Crystal & Space group & Functional & r2SCAN band gap before spin-orbit correction [eV] & measured \\
\hline
Ba$_2$MgO$_3$ & No. 15 & r2SCAN & 4.11 & - \\
NaAgZnCl$_4$ & No. 74 & r2SCAN & 2.84 & - \\
Cs$_2$LiAg$_3$F$_{12}$ & No. 148 & r2SCAN & 1.99 & - \\
C$_{16}$H$_{20}$Mo$_6$N$_6$O$_{22}$Zn & No. 2 & r2SCAN & 2.88 & - \\
CsSn2Br5 & I4/mcm & r2SCAN & 2.63 & band gap = 3.3 eV (powder, diffuse reflectance) \\
o-CsCu$_5$S$_3$ & - & r2SCAN & 0.57 & band gap = 1.41 eV (UV-vis diffuse reflectance) \\
BaSr$_7$Ti$_8$O$_{24}$ & No. 221 & r2SCAN & 2.25 & - \\
double perovskite LiSr$_2$ReO$_6$ & No. 87 & r2SCAN & 2.34 & - \\
NaInSnSe$_4$ & No. 82 & r2SCAN & 1.99 & - \\
Rb$_3$K$_2$AuP$_2$ & No. 166 & r2SCAN & 1.57 & - \\
RbLi₂(BH₄)₃ & No. 180 & r2SCAN & 6.93 & - \\
RbAgThTe$_3$ & No. 63 & r2SCAN & 1.62 & - \\
K$_2$CdSn & No. 63 & r2SCAN & 0.17 & - \\
Mg$_3$(TeO$_3$)$_2$Br$_2$ & No. 12 & r2SCAN & 3.74 & - \\
Na$_2$ZnS$_2$ & No. 72 & r2SCAN & 3.10 & - \\
C$_{24}$H$_{28}$B$_2$CaN$_{16}$O$_2$ & No. 2 & r2SCAN & 4.62 & - \\